DFT results

Within r2SCAN0, Cu2MnSiS3Se [Cm] is found to have a highest spin magnetic moment among all atomic sites of 4.529 μB.
tetragonal Rb₃NbO₄ [I4̄2m, #121] (+4.5% biaxial (100) strain at constant perpendicular cell length) was studied in HSE06, where its calculated Eg (direct) equals 4.421 eV, its strain-induced change in total energy equals 17.53 meV/atom and its average in-plane stress (σxx + σyy)/2 (tensile > 0) equals 2.377 GPa.
Within r2SCAN, orthorhombic InGa₄P₂As₃ [Imm2, #44] ((001) biaxial strain, ε = -4.5%) (remark: doubtful) is found to have an electron effective mass m* of 0.18 m0.
Within r2SCAN+D3(BJ), α-CO is found to have a volume per atom of 19.9 Å³/atom.
orthorhombic Sc₂Al₂B₃N₇ [Imm2, #44] (using the Ga₂Al₂B₃N₇ cell parameters) was studied in r2SCAN, where its electron effective mass m* equals 0.50 m0.
monoclinic CoAg₃Cu₄ [P2/m, #10] was studied in SevenNet-0 (machine-learned potential), where its incompressibility equals 111 GPa.
cubic Ti₃ZrO [Pm3̄m, #221] was studied in MACE-MPA-0 (machine-learned potential), where its lowest Γ-point phonon frequency excluding acoustic modes (imaginary reported as negative) equals 129.5 1/cm.
Within AK13, trigonal Ti₃Pt₂NiSi₃ [P3m1, #156] is found to have an average electronic part of the relative permittivity of 18.77 and a long-wavelength index of refraction (isotropic average) of 4.332.
monoclinic Te₂O₂SeS [Pm, #6] ((001) biaxial strain, ε = +2%) was studied in CAM-B3LYP, where its calculated Eg (direct) equals 4.870 eV and its median optical transition energy equals 7.740 eV.
Within PBEsol, HgZn3S4 [P3m1] is found to have a volume per atom of 20.6 Å³/atom.
tetragonal PdCu₂Al [P4/mmm, #123] was studied in HSE06, where its DOS within ~0.2 eV of EF equals 0.287 states/eV per atom and its average Fermi velocity equals 9.495 10⁵ m/s.
Within PBEsol, Ti2TaNbCo2Al10 [I4/mmm] is found to have a lowest Γ-point phonon frequency excluding acoustic modes (imaginary reported as negative) of 60.77 1/cm.
Within PBEsol, trigonal Pd₂In₃ [P3̄m1, #164] is found to have an E_f of -0.50 eV/atom. In experiments on it, the formation enthalpy is -276.2 kJ/mol (powder, 320 K, liquid-tin solution calorimetry).
9R-BaGeO3 [R-3m] was studied in BLYP, where its E_f equals -2.25 eV/atom.
Within MACE-MPA-0 (machine-learned potential), cubic MnRhZn₆ [Fm3̄m, #225] is found to have a volume per atom of 14.0 Å³/atom.
tetragonal BaPdRuGe₂ [I4̄m2, #119] (using the CaPdRuGe₂ cell parameters) was studied in PBEsol+SOC, where its DOS within ~0.2 eV of EF equals 0.493 states/eV per atom.
Fe2Se3 [R-3] (on the lattice of Fe2S3) was studied in PBEsol, where its avg. NN distance rNN equals 2.241 Å and its mean bond length between the Se site and its 4 nearest neighbours equals 2.293 Å.
Within r2SCAN, monoclinic ordered CdS₀.₇₅Te₀.₂₅ [Pm, #6] is found to have a hole effective mass (harmonic mean over directions) of 0.337 m0, a G_VRH of 15.72 GPa, a Hill-averaged Young's modulus of 42.96 GPa, a Poisson's ratio (Hill) of 0.366 and a longitudinal sound speed in the polycrystalline material of 3.836 km/s.
Within LDA, tetragonal Ti₅WMn₄ [P4/mmm, #123] (at p = 8 GPa) is found to have a calculated band-gap energy of 0.00 eV.
open-framework Si (Si24) [Cmcm] (+0.8% uniaxial strain along [001]) was studied in PET-OMat-S (machine-learned potential), where its volume per atom equals 22.1 Å³/atom. Measurements on unstrained Si (Fd-3m) find a volume of 20.02 Å³/atom (298 K, diffraction).
Within r2SCAN, tetragonal Ta₈Si [I4/mmm, #139] is found to have a D_calc of 15.54 g cm⁻³, an avg. NN distance rNN of 2.795 Å, a unit-cell parameter a of 9.570 Å, a unit-cell edge length c of 3.443 Å and a mean bond length between the Si site and its 14 nearest neighbours of 2.979 Å.
Within PBEsol, tetragonal Pt₂NiGa [P4/mmm, #123] is found to have a lowest Γ-point phonon frequency excluding acoustic modes (imaginary reported as negative) of 74.51 1/cm.
hexagonal SrCoCu₄ [P6̄m2, #187] was studied in PBEsol, where its volume per atom equals 15.0 Å³/atom.
Within PBEsol+D3(BJ), tetragonal LiGaS₂ [I4̄2d, #122] is found to have a calculated Eg (direct) of 2.968 eV. When LiGaS2 (orthorhombic Pna21) is measured, the band gap is 4.15 eV (single crystal, optical absorption).
orthorhombic Sc₃InAl₂N₆ [Amm2, #38] was studied in r2SCAN, where its E_f equals -1.45 eV/atom.
Sr2Pt6Sn [C2/m] was studied in PBEsol, where its E_f equals -0.62 eV/atom.
Within PBEsol, tetragonal Mn₂Nb₅ [I4/mmm, #139] is found to have a net magnetic moment μ of 0.16 μB per atom.
orthorhombic Hf₂IrPtCu₂Al₂ [Fmm2, #42] was studied in MS0 (remark: doubtful: it includes the strain energy of another functional's geometry), where its energy relative to the ordered P4̄m2 structure equals 83.39 meV/atom.
monoclinic Ag₂SiTe₃ [Cc, #9] was studied in r2SCAN, where its volume per atom equals 30.3 Å³/atom.
Within WC, trigonal SrLaZn₂Si₂ [P3̄m1, #164] ((0001) biaxial strain, ε = +2.25%) is found to have a calculated band-gap energy of 0.00 eV.
Within r2SCAN, orthorhombic Cu₂HgSnS₂Se₂ [Ama2, #40] is found to have a volume per atom of 22.9 Å³/atom.
rhombohedral Ag₃Cu₂NiSn₂ [R3m, #160] was studied in PBEsol, where its volume per atom equals 15.9 Å³/atom.